DFT results

According to AM05, SrAlO₃ [Pm-3m] (strained +4.5% in shear between [110] and [001]) has a calculated bandgap of 0.0 eV.
According to HSE06, Y₂Zn₃Al [Cm] has a calculated bandgap of 0.0 eV.
According to PET-OMat-S (machine-learned potential), Pd₂In₃ [P-3m1] (-0.8% (0001) biaxial strain) (remark: without LO-TO splitting) has a maximum zone-center phonon frequency (no LO-TO splitting) of 165 1/cm.
According to GGA-PBEsol, RaTe₃ [P-42₁m] has a unit cell dimension a of 8.007 Å, a c-axis length of 4.313 Å, a density of 7.312 g/cc, a mean nearest-neighbor separation of 3.110 Å and an average nearest-neighbor distance around Ra (CN = 14) of 3.831 Å.
At the LDA level, Sc₃InB₄ [Pmmm] shows a volume of 12 Å³/atom.
According to AM05, InTlSe2 [R3m] has an electronic DOS in a window of about ±0.2 eV centered on the Fermi energy of 0.164 states/eV per atom and a mean Fermi velocity ⟨vF⟩ of 5.290 10⁵ m/s.
According to GGA-PBEsol, Cs₃RbAuI₂Cl [Pm] has a bulk modulus B0 of 11 GPa.
At the r²SCAN level, Ba₂SrZrAl₂O₉ [P-3m1] shows a heat of formation of -3.0 eV per atom.
At the BEEF-vdW level, FeSi-type RuGe (+2% [111] uniaxial strain) shows a volume of 15 Å³/atom.
At the LDA level, Nb2Ni3Co [R-3m] shows an electronic DOS in a window of about ±0.2 eV centered on the Fermi energy of 1.514 states/eV per atom.
According to HSE06, CaAl2Se3S [Ccc2] (remark: doubtful: it includes the strain energy of another functional's geometry) has an E_mix (ref. CaAl₂Se₄ and CaAl₂S₄, both Cccm) of 7.263 meV per atom.
According to LDA (VWN), Co₂RhNi₃Zn₆ [Immm] has an electronic DOS in a window of about ±0.4 eV centered on the Fermi energy of 0.741 states/eV per atom.
According to r²SCAN, MoCu₃ [Fm-3m] has an electronic DOS in a window of about ±0.2 eV centered on the Fermi energy of 0.712 states/eV per atom and a mean Fermi velocity ⟨vF⟩ of 2.825 10⁵ m/s.
At the PET-OMAD-S (machine-learned potential) level, Be₄SeTe₃ [P-4m2] shows a C44 of 52.29 GPa, an isotropic Poisson ratio (VRH) of 0.229, a longitudinal sound velocity vl (polycrystalline) of 4.872 km s⁻¹, a polycrystalline transverse sound velocity of 2.889 km s⁻¹ and a Debye temperature (elastic) of 346.6 K.
At the GGA-PBEsol level, Zn₂GaPN₄ [I-4] shows a volume of 11 Å³/atom.
At the r²SCAN level, InGa₂AlN₂Sb₂ [Pm] shows a volume of 20 Å³/atom.
At the r²SCAN level, chalcopyrite AgGaS₂ [I-42d] shows a static k value of 9. Experimentally, it has a static permittivity of 8.37 (chalcopyrite).
At the r2SCANh level, 3R-CuGaO₂ (at 5 gigapascals) shows a calculated bandgap of 2.3 eV. As measured, CuGaO2 (R-3m) at ambient pressure has a band gap of 2.55 eV (powder, optical absorption).
At the optB86b-vdW level, NbPd₃Zn₂ [P4/mmm] shows a calculated bandgap of 0.0 eV.
According to r²SCAN, InAl₃As₂Sb₂ [R3m] (+1.5% (0001) biaxial strain) (remark: without LO-TO splitting) has a maximum zone-center phonon frequency (no LO-TO splitting) of 361 1/cm.
At the GGA-PBEsol level, HfZr₂As₄ [I-42d] shows a calculated bandgap of 0.0 eV.
At the HISS level, Zn₂HgTe₃ [I2₁2₁2₁] shows a calculated bandgap of 0.8 eV.
At the PBEsol on HSE06 bands+SOC level, MgZnO₂ [P-4m2] shows an electron mobility (directional average, 300 K) of 203.6 cm2/V·s, a mobility of electrons within the basal plane at T = 300 K of 206.7 cm2/V·s, an electron mobility along the c axis at 300 K of 197.6 cm2/V·s, a mean μe in the strained plane at 300 K of 206.7 cm2/V·s and an electron mobility perpendicular to the strained plane at 300 K of 197.6 cm2/V·s.
According to r2SCAN+rVV10, HfTi₂WN₄ [Pmm2] has an electronic DOS in a window of about ±0.2 eV centered on the Fermi energy of 0.408 states/eV per atom.